How well do first-principles methods describe C14H14F6N2O6S2 (P-1)?

Volume
- calculated, r2SCAN+rVV10: 10.1 Å³/atom
- expt.: 10.87 Å³/atom (173 K, diffraction)